First-principles data

| Formula | Space group | System | Method | Average volume per atom [Å³ per atom] | experimental value |
|---|---|---|---|---|---|
| InAg$_{5}$ | P$\bar{6}$2m | - | SG4 | 17 | - |
| CsNaMg2P2 | P4mm | - | PET-OMat-S (machine-learned potential) | 28 | - |
| CuAuZr$_{4}$ | I422 | - | EAM (force field) | 21 | - |
| antifluorite magnesium silicide | - | - | vdW-DF-C09 | 22 | volume 21.34 Å³/atom (diffraction) |
| PdRuSi | F$\bar{4}$3m | - | PET-OMAD-S (machine-learned potential) | 15 | - |
| NbAs | I41md | - | DFT-LDA | 17 | volume 17.39 Å³/atom (diffraction) |
| SnCdCu$_{2}$SeTe$_{3}$ | Cm | -3% uniaxial strain along [010] | DFT-LDA | 27 | - |
| IST | Immm | at 1 GPa | r2SCAN+SOC | 29 | - |
| TiSi$_{3}$C$_{4}$ | R3m | at 8 GPa | PET-MAD-S 1.6 (machine-learned potential) | 11 | - |
| MoCl3 | R-3c | - | HSE06 hybrid DFT | 23 | MoCl3 (C2/c): volume 22.32 Å³/atom (diffraction) |
| layered MoLiO$_{2}$ | R$\bar{3}$m | at 2 GPa | r2SCAN meta-GGA | 9 | - |
| HfHgCl$_{6}$ | R$\bar{3}$ | - | DFT-LDA | 23 | - |